According to DFT-PBEsol, MoCu (P4/mmm, no. 123) has a formation energy of 0.22 eV per atom.

As measured, AuCu (fcc, Fm-3m) has a Young's modulus of 102.97 GPa (polycrystal). According to PET-OMAD-S (machine-learned potential), L10 AuCu has a G_VRH of 40.67 GPa, a polycrystalline Young's modulus (Hill) of 112.2 GPa, an elastic tensor component C11 of 201.8 GPa, an elastic tensor component C12 of 131.8 GPa, an elastic tensor component C13 of 140.9 GPa and an elastic tensor component C33 of 167.2 GPa.

At the DFT-PBEsol level, Y4CdHg3 (Im-3m, no. 229) shows an incompressibility of 71 GPa.

According to DFT-HSE06, Ruddlesden-Popper Sr2TiO4 (I4/mmm) (-2% biaxial strain in the (001) plane) has a calculated minimum direct band gap of 3.683 eV.

Experiment gives unstrained MgO (Fm-3m) a volume of 9.34 Å³/atom (296 K, diffraction). According to r2SCAN+rVV10, rock-salt MgO (ε_biax = +1% in the (110) plane) has a volume per atom of 9.3 Å³ per atom.

According to DFT-PBEsol, Hf2NbCN2 (P-3m1, no. 164) has a formation energy of -1.38 eV per atom.

According to DFT-PBEsol, TaWN (P3m1, no. 156) has an elastic-constant Debye temperature TD of 361.7 K.

Experimentally, AgIn2 (I4/mcm) has a volume of 22.17 Å³/atom (diffraction). According to MACE-MPA-0 (machine-learned potential), CuAl2-type AgIn2 has a volume per atom of 23.3 Å³ per atom.